{"compound": "chalcopyrite MgSiP2", "space_group": "#122", "method": "rSCAN", "optical absorption threshold at 10 per micron [eV]": 3.082, "R(589 nm) [%]": 27.36, "refractive index n (λ = 589 nm)": 3.194, "imaginary refractive index (589 nm)": 0.002, "refractive index n (λ = 193 nm)": 1.824, "imaginary refractive index (193 nm)": 2.484}
{"compound": "ZnS", "space_group": "#194", "method": "DFT-HSE06", "optical absorption threshold at 10 per micron [eV]": 4.195, "R(589 nm) [%]": 14.34, "refractive index n (λ = 589 nm)": 2.219, "imaginary refractive index (589 nm)": 0.000, "refractive index n (λ = 193 nm)": 2.577, "imaginary refractive index (193 nm)": 1.382, "experimental value": "ZnS (F-43m): refractive index = 2.34 (at 671 nm)"}
{"compound": "Pb6S2SeTe3", "space_group": "#12", "system": "(001) in-plane biaxial strain of -0.75%", "method": "MN12-SX", "optical absorption threshold at 10 per micron [eV]": 2.001, "R(589 nm) [%]": 49.10, "refractive index n (λ = 589 nm)": 5.591, "imaginary refractive index (589 nm)": 0.707, "refractive index n (λ = 193 nm)": 0.841, "imaginary refractive index (193 nm)": 1.711}
{"compound": "NaYSSe", "space_group": "R3m", "system": "+1.5% shear strain between [0001] and [1-100]", "method": "DFT (LDA)", "optical absorption threshold at 10 per micron [eV]": 2.770, "R(589 nm) [%]": 24.02, "refractive index n (λ = 589 nm)": 2.922, "imaginary refractive index (589 nm)": 0.000, "refractive index n (λ = 193 nm)": 2.046, "imaginary refractive index (193 nm)": 2.073}
{"compound": "Ruddlesden-Popper Ba2SnO4", "space_group": "I4/mmm", "system": "+2% uniaxial strain along [110], other dimensions held", "method": "DFT-PBEsol", "optical absorption threshold at 10 per micron [eV]": 3.866, "R(589 nm) [%]": 14.46, "refractive index n (λ = 589 nm)": 2.227, "imaginary refractive index (589 nm)": 0.000, "refractive index n (λ = 193 nm)": 2.216, "imaginary refractive index (193 nm)": 1.060}
{"compound": "IrAsTe", "space_group": "#29", "system": "uniaxial ε_[010] = -2.25%, ε_⊥ = 0", "method": "DFT-HSE06", "optical absorption threshold at 10 per micron [eV]": 2.509, "R(589 nm) [%]": 38.81, "refractive index n (λ = 589 nm)": 4.303, "imaginary refractive index (589 nm)": 0.073, "refractive index n (λ = 193 nm)": 2.123, "imaginary refractive index (193 nm)": 2.610}
{"compound": "LaF3", "space_group": "#194", "system": "uniaxial ε_[0001] = +2%, ε_⊥ = 0", "method": "B3PW91", "optical absorption threshold at 10 per micron [eV]": 9.795, "R(589 nm) [%]": 5.471, "refractive index n (λ = 589 nm)": 1.611, "imaginary refractive index (589 nm)": 0.000, "refractive index n (λ = 193 nm)": 1.712, "imaginary refractive index (193 nm)": 0.000, "experimental value": "unstrained LaF3 (P-3c1): refractive index = 1.592 (single crystal, at 1064 nm, 300 K)"}
{"compound": "orthorhombic GeTe", "system": "under 1 GPa", "method": "r2SCAN+rVV10", "remark": "doubtful: the cell's symmetry or starting geometry may have kept it from a lower structure", "optical absorption threshold at 10 per micron [eV]": 0.388, "R(589 nm) [%]": 77.64, "refractive index n (λ = 589 nm)": 3.374, "imaginary refractive index (589 nm)": 6.421, "refractive index n (λ = 193 nm)": 1.810, "imaginary refractive index (193 nm)": 1.570, "experimental value": "GeTe (distorted rock-salt, R3m) at ambient pressure: refractive index = 6 (electronic part, low-frequency (long-wavelength) limit)"}
{"compound": "Cu2CdSiTe4", "space_group": "Aem2", "method": "DFT-r2SCAN", "optical absorption threshold at 10 per micron [eV]": 1.452, "R(589 nm) [%]": 30.53, "refractive index n (λ = 589 nm)": 3.292, "imaginary refractive index (589 nm)": 0.731, "refractive index n (λ = 193 nm)": 1.704, "imaginary refractive index (193 nm)": 2.125}
{"compound": "Y2SiO5", "space_group": "Pnma", "method": "DFT-HSE06", "optical absorption threshold at 10 per micron [eV]": 6.871, "R(589 nm) [%]": 7.061, "refractive index n (λ = 589 nm)": 1.724, "imaginary refractive index (589 nm)": 0.000, "refractive index n (λ = 193 nm)": 2.066, "imaginary refractive index (193 nm)": 0.024, "experimental value": "Y2SiO5 (C2/c): refractive index = 1.8 (at 420 nm, at emission peak wavelength)"}
{"compound": "Cu2SiSe3", "space_group": "Cc", "system": "+4.5% biaxial strain in the (100) plane, other dimensions held", "method": "DFT-HSE06", "optical absorption threshold at 10 per micron [eV]": 1.613, "R(589 nm) [%]": 29.68, "refractive index n (λ = 589 nm)": 3.123, "imaginary refractive index (589 nm)": 0.876, "refractive index n (λ = 193 nm)": 2.535, "imaginary refractive index (193 nm)": 1.435}
{"compound": "6H-SiC", "space_group": "#186", "method": "HLE17", "optical absorption threshold at 10 per micron [eV]": 5.391, "R(589 nm) [%]": 19.11, "refractive index n (λ = 589 nm)": 2.553, "imaginary refractive index (589 nm)": 0.000, "refractive index n (λ = 193 nm)": 3.939, "imaginary refractive index (193 nm)": 0.889, "experimental value": "refractive index = 2.7 (6H)"}